DFT results

1. LaNbO4(001) slab [I41/a, #88], 8.6 Å thin film: PBE theoretical E_gap 3.9 eV; vs measured: LaNbO4 (C2/c): optical gap = 4.35 eV (from a fit that allows for excitons, at an unstated temperature, by diffuse reflectance, on a powder)
2. ordered Zr0.5Ti0.5Si(010) slab [Pmn21, #31], 6.7 Å thin film: PBEsol electron work function 2.7 eV
3. Ga7Te10 [R32, #155], V_Te^{×} (site 5 of 5), Te-rich environment, 34 atoms per supercell: PBE defect formation enthalpy ΔH_f 1.7 eV
4. GeSb2Se2Te2 [R3m, #160], Pb_Sb (next to 6 Se), 1 out of 8: rev-vdW-DF2 (remark: doubtful: it includes the strain energy of another functional's geometry) ΔE_sub -0.5 eV
5. cubic Na3PS4(001) slab, 10.4 Å thin film: PBEsol surface energy 0.3 J m⁻²
6. Pb2GeS4 [P21/c]: PBEsol lattice constant a 7.852 angstrom, b-axis length 9.181 angstrom, unit-cell parameter c 10.78 angstrom
7. ordered PbS0.2Se0.4Te0.4(11-20) slab [R3m, #160], 4.4 Å thin film: PBEsol surface energy 0.3 J m⁻²
8. YRu3B2 [P6/mmm, #191]: PBEsol density of states within about 0.4 eV of the Fermi energy 0.673 states/eV per atom